{"compound": "Hg₃AsSe₄Br", "space_group": "No. 186", "method": "HSEsol", "calculated E_gap [eV]": 1.95, "experimental value": "band gap = 2.1 eV (optical absorption)"}
{"compound": "CaEu₄F₁₀", "space_group": "No. 71", "method": "r²SCAN", "formation energy from the elements [eV atom⁻¹]": -4.11}
{"compound": "GaV₄Se₈", "space_group": "No. 160", "method": "PBE", "cell volume per atom [Å3/atom]": 20.5, "experimental value": "GaV4Se8 (F-43m): volume = 20.02 Å³/atom (diffraction)"}
{"compound": "ErHTe", "space_group": "No. 194", "method": "PBE", "cell volume per atom [Å3/atom]": 19.1}
{"compound": "copper manganite (CuMn₂O₄)", "space_group": "No. 74", "method": "r²SCAN+rVV10", "net spin moment [Bohr magnetons per atom]": 1.00}
{"compound": "CoS2", "space_group": "Pa-3", "method": "r²SCAN+rVV10", "cell volume per atom [Å3/atom]": 13.9, "experimental value": "volume = 14.16 Å³/atom (295 K, diffraction)"}
{"compound": "BaZnSi₂O₆", "space_group": "No. 87", "method": "PBE", "crystallographic density Dx [g/cm³]": 4.18, "decomposition energy (negative if stable) [meV atom⁻¹]": 54, "cohesive energy per atom [eV atom⁻¹]": 5.67}
{"compound": "RbKCdBr₄", "space_group": "No. 63", "method": "r²SCAN", "cell volume per atom [Å3/atom]": 40.9}